Calculated properties

formula & symmetry & case & functional & remark & volume per atom [Å³/atom] & expt. \\
\hline
orthorhombic magnesium silicon nitride & - & +1.2% biaxial strain in the (010) plane & GGA-PBE & - & 11.1 & - \\
TlCrTe2 & P4/mmm & - & PET-OMat-S (machine-learned potential) & doubtful: it relaxed to a cell whose proportions differ from the given one's by over 8% & 28.1 & - \\
Zn$_{2}$MgO$_{3}$ & P3m1, No. 156 & P3m1 order with 33% unlike pairs & PBE+D3 & - & 12.1 & - \\
BaCuRuAs2 & I-4m2 & +2% uniaxial strain along [001] & r²SCAN & - & 21.5 & - \\
ordered Sn$_{0.625}$Ge$_{0.375}$ & P$\bar{4}$3m, No. 215 & - & LDA & - & 29.1 & - \\
MgZnSe2 & R3m & +0.75% biaxial strain in the (0001) plane & PET-MAD-S 1.6 (machine-learned potential) & - & 24.7 & - \\
Ge5Si & Imm2 & -2% uniaxial strain along [100] & GFN1-xTB (tight binding) & - & 23.7 & - \\
Sn$_{2}$CuAu & Pmma, No. 51 & - & SevenNet-0 (machine-learned potential) & - & 21.6 & - \\
Sn$_{7}$Li$_{5}$ & I4mm, No. 107 & - & PET-MAD-S 1.6 (machine-learned potential) & - & 22.6 & - \\
PbC$_{2}$O$_{4}$ (lead oxalate) & P$\bar{1}$, No. 2 & +1% biaxial strain in the (001) plane & rev-vdW-DF2 & - & 13.3 & - \\
Co$_{2}$Zr$_{7}$Ho$_{2}$Ge$_{4}$ & P4/mbm, No. 127 & - & GGA-PBE & - & 20.1 & - \\
B1 magnesium sulfide & - & at 10 GPa & GGA-PBEsol & - & 15.9 & MgS (Fm-3m) at ambient pressure: volume 17.61 Å³/atom (diffraction) \\
ordered In$_{0.25}$Al$_{0.75}$Sb & Pmm2, No. 25 & - & PBE+D3(BJ) & - & 30.7 & - \\
CuNaO & I4/mmm, No. 139 & -3% biaxial strain in the (100) plane & SevenNet-l3i5 (machine-learned potential) & - & 14.9 & unstrained CuNaO (I4/mmm): volume 15.27 Å³/atom (diffraction) \\
AlGa$_{2}$BN$_{4}$ & Pm, No. 6 & - & SevenNet-l3i5 (machine-learned potential) & - & 9.9 & - \\
ordered Mg$_{0.5}$Cd$_{0.5}$Ga$_{2}$O$_{4}$ & F$\bar{4}$3m, No. 216 & -2% uniaxial strain along [110] & MACE-MPA-0 (machine-learned potential) & - & 11.3 & - \\
PtHfSi & F$\bar{4}$3m, No. 216 & - & r²SCAN & - & 18.7 & PtHfSi (Pnma): volume 15.91 Å³/atom (diffraction) \\
cubic lanthanum titanium trioxide & - & +1.2% biaxial strain in the (001) plane & PET-MAD-S 1.6 (machine-learned potential) & - & 12.3 & unstrained LaTiO3 (Pm-3m): volume 12.05 Å³/atom (diffraction) \\
Al$_{2}$Ni & I4/mmm, No. 139 & - & PET-OMat-S (machine-learned potential) & - & 13.3 & - \\
tetragonal PTO & P4mm, No. 99 & +3% biaxial strain in the (001) plane & PET-OMat-S (machine-learned potential) & doubtful: it relaxed to a cell whose proportions differ from the given one's by over 8% & 13.7 & unstrained PbTiO3 (P4mm): volume 12.68 Å³/atom (298 K, diffraction) \\
Cu$_{3}$AsSe$_{2}$S$_{2}$ & Cmm2, No. 35 & - & PET-MAD-S 1.6 (machine-learned potential) & - & 19.7 & - \\
NiMnF$_{4}$ & Cmmm, No. 65 & - & MACE-MPA-0 (machine-learned potential) & - & 12.8 & - \\
cubic zirconium nitride & - & +2% biaxial strain in the (001) plane & PET-MAD-S 1.6 (machine-learned potential) & - & 12.6 & unstrained ZrN (Fm-3m): volume 11.99 Å³/atom (diffraction) \\
Ru$_{2}$CrLi & Fm$\bar{3}$m, No. 225 & -1% biaxial strain in the (001) plane & PET-MAD-S 1.6 (machine-learned potential) & - & 12.0 & - \\
ordered InP$_{0.75}$Sb$_{0.25}$ & Cm, No. 8 & - & r²SCAN & - & 27.9 & - \\
wurtzite silicon carbide & - & -0.75% uniaxial strain along [11-20] & Tersoff (force field) & - & 10.3 & unstrained SiC (P63mc): volume 10.34 Å³/atom (diffraction) \\
ordered Ga$_{0.5}$In$_{0.5}$Sb & P3m1, No. 156 & - & GGA-PBEsol & - & 31.6 & - \\
Pt$_{2}$Ba & Fd$\bar{3}$m, No. 227 & - & GGA-PBE & - & 21.9 & - \\
In$_{2}$O$_{3}$ (indium(III) oxide) & C2/m, No. 12 & -1% uniaxial strain along [001] & GGA-PBEsol & - & 13.2 & unstrained In2O3 (R-3c): volume 12.61 Å³/atom (diffraction) \\
FeCo2Ni4 & R-3m & - & GGA-PBE & - & 11.0 & - \\
L11 NiCu & R$\bar{3}$m, No. 166 & - & MACE-MPA-0 (machine-learned potential) & - & 11.4 & - \\
NaPO3 & R-3c & -3% biaxial strain in the (0001) plane & GGA-PBE & - & 14.1 & unstrained NaPO3 (P21/c): volume 13.12 Å³/atom (diffraction) \\